DFT results

## CaCdUF<sub>8</sub> (I-4m2, #119)
DFT-r2SCAN results
remark: the magnetic order is undecided
magnetization M: 0.2 μB/atom

## Ba<sub>5</sub>Mo<sub>2</sub>Tc<sub>2</sub>O<sub>15</sub> (P6<sub>3</sub>mc, #186)
r2SCAN+U results
computed smallest direct gap: 1.24 eV

## NaRaSeF (R-3m, #166)
DFT-HSE06 results
average volume per atom: 28 Å3/atom

## Fe<sub>2</sub>O<sub>3</sub>(OH) (C2/m, #12)
r2SCAN+U results
E<sub>form</sub>: -1.3 eV per atom

## TiMn3P2 (P21/m)
DFT-r2SCAN results
D<sub>calc</sub>: 5.95 g cm⁻³
formation energy with respect to competing phases: 20 meV/atom
atomisation energy per atom: 4.31 eV per atom
N(E<sub>F</sub>): 0.55 per eV per atom

## sodium diselenide (P-62m, #189)
DFT-HSE06 results
computed smallest direct gap: 1.90 eV

## La<sub>2</sub>Pt<sub>2</sub>Sn (P4/mbm, #127)
the RPA on formation and cohesion (on PBEsol's orbitals) results
remark: from white Sn
ΔE<sub>f</sub>^RPA: -1.07 eV per atom

## calcium azide (P-1, #2)
DD-RSH-CAM results
computed lowest direct band-to-band transition energy minus band gap in DD-RSH-CAM: 0.04 eV

## sodium hydrogen difluoride (R-3m, #166)
DFT-PBE results
K<sub>0</sub>: 31 GPa

## BaSi<sub>3</sub>P<sub>2</sub>S<sub>4</sub> (C2, #5)
DFT-HSE06 results
computed energy band gap: 3.0 eV

## NaMnSi<sub>2</sub>O<sub>6</sub> clinopyroxene
DFT-r2SCAN results
average volume per atom: 11 Å3/atom
measured: volume 10.60 Å³/atom (diffraction)

## SmTl<sub>3</sub> (Pm-3m, #221)
DFT-PBE results
E<sub>form</sub>: -0.3 eV per atom
measured: formation enthalpy -37.91 kcal/mol (AuCu3 type, 298 K, DTA)

## inverse Heusler Mn2CoGa (F-43m)
DFT-PBE results
D<sub>calc</sub>: 8.26 g cm⁻³
formation energy with respect to competing phases: -1 meV/atom
atomisation energy per atom: 4.01 eV per atom
N(E<sub>F</sub>): 0.30 per eV per atom

## LiYbSn (P-6m2, #187)
DFT-r2SCAN results
magnetization M: 0.0 μB/atom

## La<sub>2</sub>Zr<sub>3</sub>Si<sub>4</sub> (P2<sub>1</sub>/c, #14)
DFT-r2SCAN results
rigidity modulus: 63 GPa
E: 157 GPa

## lutetium(III) hydroxide (P1, #1)
r2SCAN+D4 results
magnetization M: 0.0 μB/atom

## CsLi<sub>3</sub>S<sub>2</sub> (C2/m, #12)
DFT-r2SCAN results
D<sub>calc</sub>: 2.74 g cm⁻³
formation energy with respect to competing phases: 24 meV/atom
atomisation energy per atom: 3.31 eV per atom

## Mn<sub>2</sub>VF<sub>6</sub> (P-31m, #162)
DFT-HSE06 results
magnetization M: 0.8 μB/atom

## Y<sub>2</sub>CuTe<sub>3</sub>Cl (P3m1, #156)
DFT-r2SCAN results
D<sub>calc</sub>: 5.20 g cm⁻³
formation energy with respect to competing phases: 88 meV/atom
atomisation energy per atom: 4.33 eV per atom

## ScMg<sub>3</sub> (Pm-3m, #221)
DFT (LDA) results
magnetization M: 0.0 μB/atom

## Sr<sub>5</sub>Co<sub>2</sub>Fe<sub>2</sub>O<sub>11</sub> (Cm, #8)
r2SCAN+U results
magnetization M: 0.0 μB/atom

## potassium metathioborate (C2/c, #15)
DFT-r2SCAN results
E<sub>form</sub>: -1.0 eV per atom

## Ar<sub>2</sub>AgBiF<sub>6</sub> (Fm-3m, #225)
DFT-r2SCAN results
computed energy band gap: 0.2 eV

## Na<sub>2</sub>CdCl<sub>4</sub> (Pbam, #55)
r2SCAN+rVV10 results
E<sub>form</sub>: -1.8 eV per atom